Simulation summary

- cubic YFe2 (Fd-3m, #227): PBEsol+SOC density of states within about 0.2 eV of the Fermi level 0.944 states/eV per atom, largest spin moment on one atom 1.694 μB, largest orbital moment on one atom, in size 0.041 μB [measured: ordered moment = 1.77 μB (MgCu2 type, for Fe)]
- CF4 phase II, at 8 GPa: HSE06+D3 lattice constant a 7.749 Å, lattice constant b 3.785 Å, lattice constant c 7.368 Å, density 3.071 g/cm³, mean distance to the nearest neighbour 1.319 Å, shortest distance from C to its first shell of neighbours 1.319 Å [measured: CF4 (C2/c): a = 8.435, b = 4.32, c = 8.48 Å (diffraction, on the paper's own axes)]
- WAu2 (P6/mmm): r²SCAN formation energy 0.57 eV/atom
- cubic SrWF6 (Fm-3m, #225), started as I4/m: vdW-DF-cx energy relative to the P312 structure 52.92 meV/atom
- orthorhombic SrLaCd2Si2 (Pmma, #51): PBEsol volume 24.7 Å³/atom
- cubic NbLi7 (Fm-3m, #225): PBEsol (remark: without LO-TO splitting) highest zone-center phonon 375 cm-1
- orthorhombic ScOI (Pmmn, #59): vdW-DF-cx volume 22.8 Å³/atom
- UMn2Ge2 (I4/mmm), +3.6% biaxial strain in the (001) plane, other dimensions held: HISS computed band gap 0.00 eV [measured: unstrained UMn2Ge2 (ThCr2Si2 type, I4/mmm): band gap = 0 eV (a metal, no gap)]
- rhombohedral Mg2LuWO6 (R3, #146): SevenNet-0 (machine-learned potential) volume 11.7 Å³/atom
- SnSi3O6 (R3), R3 order with 46% unlike pairs: HSE06 computed band gap 2.58 eV
- LiAgCrO4 (I-4): PBEsol elastic constant C33 64.67 GPa, elastic constant C44 15.82 GPa, Poisson's ratio (Hill average) 0.379, longitudinal speed of sound in a polycrystal 3.969 km/s, transverse speed of sound in a polycrystal 1.751 km/s, elastic Debye temperature 242.5 K
- monoclinic Au6Sn5 (C2/c, #15): PET-OMat-S (machine-learned potential) (remark: without LO-TO splitting) highest zone-center phonon 146 cm-1
- triclinic C4H12F4O2Se2Sn2 (P-1, #2), +2.4% uniaxial strain along [100]: r2SCAN+D3(BJ)-ATM computed smallest direct gap 4.282 eV
- hexagonal Hf6P2As (P-62m, #189): r²SCAN computed band gap 0.00 eV
- Sr2AlNbO6 (C2/m): PBEsol formation energy -3.10 eV/atom
- rhombohedral SrVSb2 (R-3m, #166), on the lattice of SrZrSb2: r²SCAN density of states within about 0.2 eV of the Fermi level 0.618 states/eV per atom, mean Fermi velocity 3.437 10⁵ m/s, spin polarisation near the Fermi level 50.80 %, largest spin moment on one atom 1.950 μB